DFT results

Crystal  Space group  System  expt.  Functional  Result
BaBi2O6  P-31m  -  a = 5.575, c = 5.738 Å (synchrotron powder XRD)  r2SCAN  lattice parameter a 5.619 Å; cell parameter along the c axis 5.770 Å; ρ_calc 6.855 g/cm^3; average nearest-neighbor distance 2.188 Å; mean bond length at the Ba site for 6-fold coordination 2.727 Å
wurtzite gallium(III) arsenide  -  Li substitutional on Ga, 1 in 18  undoped GaAs (phase not stated): band gap = 1.4 eV (n+ layer, rounded value)  HSE06  calculated max. energy gap near E_F 1.211 eV; calculated E_gap (HOMO-LUMO) 0.000 eV
Hf3Ru2NiGa2Al  Amm2  -  -  PBEsol  electronic density of states near the Fermi level (within about 0.4 eV) 0.557 states/eV per atom
Pd2CuAl  Pmmm  -  -  WC  electronic density of states near the Fermi level (within about 0.4 eV) 0.307 states/eV per atom